Computed values

Calculations on lithium manganese sulfide (Li2Mn3S4) (I-42m, tetragonal) with r2SCAN meta-GGA (remark: the magnetic order is undecided) yield a largest local moment of 4.11 μB, a spontaneous magnetization of 0.00 T and an energy advantage of parallel spin alignment over the best alternative arrangement of -356 meV per magnetic atom. Calculations on Ruddlesden-Popper Sr3Fe2O6 (I4/mmm) with HSE06 hybrid DFT yield a largest local moment of 3.76 μB, a spontaneous magnetization of 0.00 T and an energy advantage of parallel spin alignment over the best alternative arrangement of -191 meV per magnetic atom. Calculations on rubidium sodium iron fluoride (Rb2NaFeF6) (Fm-3m, cubic) with r2SCAN+U yield a largest local moment of 4.09 μB, a spontaneous magnetization of 0.00 T and an energy advantage of parallel spin alignment over the best alternative arrangement of -1 meV per magnetic atom. With r2SCAN+U, we obtain for CsFeO2 (P41212) a largest local moment of 3.67 μB, a spontaneous magnetization of 0.00 T and an energy advantage of parallel spin alignment over the best alternative arrangement of -354.8 meV per magnetic atom. In the lab, CsFeO2 (Pbca) shows an ordered moment of 3.9 μB (for Fe, neutron powder diffraction). With r2SCAN meta-GGA, we obtain for sodium cobalt oxide (Na2CoO3) (C2/m, monoclinic) a largest local moment of 0.78 μB, a spontaneous magnetization of 0.00 T and an energy advantage of parallel spin alignment over the best alternative arrangement of -3.1 meV per magnetic atom. With r2SCAN+rVV10, we obtain for manganese iron sulfide (MnFe2S4) (I-42m, tetragonal) a largest local moment of 4.00 μB, a spontaneous magnetization of 0.00 T and an energy advantage of parallel spin alignment over the best alternative arrangement of -461 meV per magnetic atom. Calculations on LuCo4As2 (P42/mnm) with r2SCAN meta-GGA yield a largest local moment of 1.58 μB, a spontaneous magnetization of 0.70 T, a magnitude of the spin polarisation P at the Fermi energy of 30 % and an energy advantage of parallel spin alignment over the best alternative arrangement of 18 meV per magnetic atom. Calculations on nickel manganese oxide (NiMnO2) (R-3m, rhombohedral) with r2SCAN+U yield a largest local moment of 4.20 μB, a spontaneous magnetization of 0.00 T and an energy advantage of parallel spin alignment over the best alternative arrangement of -93 meV per magnetic atom. With r2SCAN+rVV10, we obtain for cubic Laves phase GdMg2 a largest local moment of 7.65 μB, a spontaneous magnetization of 0.00 T, a magnitude of the spin polarisation P at the Fermi energy of 0.0 % and an energy advantage of parallel spin alignment over the best alternative arrangement of -12 meV per magnetic atom. Calculations on the Zr-V-Ga compound Zr2VGa3 (P63/mmc, hexagonal) with r2SCAN meta-GGA yield a largest local moment of 2.06 μB, a spontaneous magnetization of 0.23 T, a magnitude of the spin polarisation P at the Fermi energy of 43 % and an energy advantage of parallel spin alignment over the best alternative arrangement of 159 meV per magnetic atom. With r2SCAN+U, we obtain for cesium chromium fluoride (Cs3CrF5) (P4/mmm, tetragonal) (remark: the magnetic order is undecided) a largest local moment of 3.15 μB, a spontaneous magnetization of 0.24 T and an energy advantage of parallel spin alignment over the best alternative arrangement of 0.0 meV per magnetic atom. Calculations on Mn6Pd3Pt7 (Pm-3m) with r2SCAN meta-GGA yield a largest local moment of 4.05 μB, a spontaneous magnetization of 0.00 T, a magnitude of the spin polarisation P at the Fermi energy of 0.0 % and an energy advantage of parallel spin alignment over the best alternative arrangement of -139 meV per magnetic atom. With r2SCAN+U, we obtain for manganese tantalum oxide (MnTaO4) (P-1, triclinic) a largest local moment of 3.33 μB, a spontaneous magnetization of 0.00 T and an energy advantage of parallel spin alignment over the best alternative arrangement of -15 meV per magnetic atom. Calculations on MnFeO3(OH) (P21, monoclinic) with r2SCAN+U yield a largest local moment of 3.90 μB, a spontaneous magnetization of 0.00 T and an energy advantage of parallel spin alignment over the best alternative arrangement of -59.6 meV per magnetic atom. With r2SCAN+U, we obtain for lithium chromium technetium oxide (LiCrTcO4) (P4122, tetragonal) a largest local moment of 2.42 μB, a spontaneous magnetization of 0.00 T and an energy advantage of parallel spin alignment over the best alternative arrangement of -75.3 meV per magnetic atom. Calculations on calcium magnesium cobalt oxide (CaMgCo2O6) (C2/c, monoclinic) with r2SCAN meta-GGA yield a largest local moment of 2.77 μB, a spontaneous magnetization of 0.00 T and an energy advantage of parallel spin alignment over the best alternative arrangement of -333 meV per magnetic atom. With r2SCAN meta-GGA, we obtain for lead manganese oxide (PbMn3O6) (R3, rhombohedral) a largest local moment of 3.95 μB, a spontaneous magnetization of 0.51 T and an energy advantage of parallel spin alignment over the best alternative arrangement of -52 meV per magnetic atom. With r2SCAN+U, we obtain for CaScMoO4 (Pnma) a largest local moment of 1.67 μB, a spontaneous magnetization of 0.00 T and an energy advantage of parallel spin alignment over the best alternative arrangement of -124 meV per magnetic atom. With r2SCAN meta-GGA, we obtain for europium aluminum hydride (EuAl2H8) (I-4, tetragonal) a largest local moment of 6.67 μB, a spontaneous magnetization of 0.59 T and an energy advantage of parallel spin alignment over the best alternative arrangement of 1 meV per magnetic atom. Calculations on sodium aluminum titanium oxide (Na3AlTi2O6) (C2/m, monoclinic) with r2SCAN meta-GGA (remark: the magnetic order is undecided) yield a largest local moment of 0.67 μB, a spontaneous magnetization of 0.19 T and an energy advantage of parallel spin alignment over the best alternative arrangement of 2 meV per magnetic atom. Calculations on uranium iridium silicide (U2Ir3Si5) (Ibam, orthorhombic) with r2SCAN meta-GGA yield a largest local moment of 2.25 μB, a spontaneous magnetization of 0.00 T, a magnitude of the spin polarisation P at the Fermi energy of 0.0 % and an energy advantage of parallel spin alignment over the best alternative arrangement of -25 meV per magnetic atom. Calculations on Mn2BC (Cmcm, orthorhombic) with r2SCAN meta-GGA yield a largest local moment of 2.52 μB, a spontaneous magnetization of 0.00 T, a magnitude of the spin polarisation P at the Fermi energy of 0.0 % and an energy advantage of parallel spin alignment over the best alternative arrangement of -17 meV per magnetic atom. Calculations on TiOF (C2/m) with r2SCAN meta-GGA (remark: the magnetic order is undecided) yield a largest local moment of 0.27 μB, a spontaneous magnetization of 0.00 T, a magnitude of the spin polarisation P at the Fermi energy of 0.0 % and an energy advantage of parallel spin alignment over the best alternative arrangement of -4 meV per magnetic atom. Calculations on MnF2 (P-31m) with r2SCAN+U yield a largest local moment of 4.30 μB, a spontaneous magnetization of 0.50 T and an energy advantage of parallel spin alignment over the best alternative arrangement of -20.6 meV per magnetic atom. Measurements on MnF2 (rutile, P42/mnm) find an ordered moment of 5 μB (for Mn). Calculations on lanthanum manganese oxide (La2Mn3O6) (P-1, triclinic) with r2SCAN+U yield a largest local moment of 4.20 μB, a spontaneous magnetization of 0.00 T and an energy advantage of parallel spin alignment over the best alternative arrangement of -43 meV per magnetic atom. Calculations on CrSiP2 (C2, monoclinic) with r2SCAN meta-GGA yield a largest local moment of 3.18 μB, a spontaneous magnetization of 0.00 T and an energy advantage of parallel spin alignment over the best alternative arrangement of -19.1 meV per magnetic atom. With r2SCAN meta-GGA, we obtain for CaMn3Ru3P4 (P-6m2) a largest local moment of 3.32 μB, a spontaneous magnetization of 0.70 T, a magnitude of the spin polarisation P at the Fermi energy of 10 % and an energy advantage of parallel spin alignment over the best alternative arrangement of 6.9 meV per magnetic atom. Calculations on strontium lead manganese oxide (Sr3PbMn4O12) (Im-3m, cubic) with r2SCAN+U yield a largest local moment of 2.51 μB, a spontaneous magnetization of 0.00 T and an energy advantage of parallel spin alignment over the best alternative arrangement of -51 meV per magnetic atom. Calculations on NiBO3 (R-3, rhombohedral) with r2SCAN+U yield a largest local moment of 1.62 μB, a spontaneous magnetization of 0.28 T and an energy advantage of parallel spin alignment over the best alternative arrangement of 17.4 meV per magnetic atom. Calculations on Bi2AlCrO6 (R3) with r2SCAN+U yield a largest local moment of 2.41 μB, a spontaneous magnetization of 0.00 T and an energy advantage of parallel spin alignment over the best alternative arrangement of -1 meV per magnetic atom. With r2SCAN+U, we obtain for CsMnBr3 (Pm-3m) a largest local moment of 4.55 μB, a spontaneous magnetization of 0.00 T and an energy advantage of parallel spin alignment over the best alternative arrangement of -27 meV per magnetic atom. Experiment gives CsMnBr3 (P63/mmc) an ordered moment of 3.3 μB (for Mn, neutron diffraction). With r2SCAN meta-GGA, we obtain for barium manganese thorium oxide (BaMn2ThO6) (P4/mmm, tetragonal) a largest local moment of 3.32 μB, a spontaneous magnetization of 0.77 T, a magnitude of the spin polarisation P at the Fermi energy of 100 % and an energy advantage of parallel spin alignment over the best alternative arrangement of 82 meV per magnetic atom.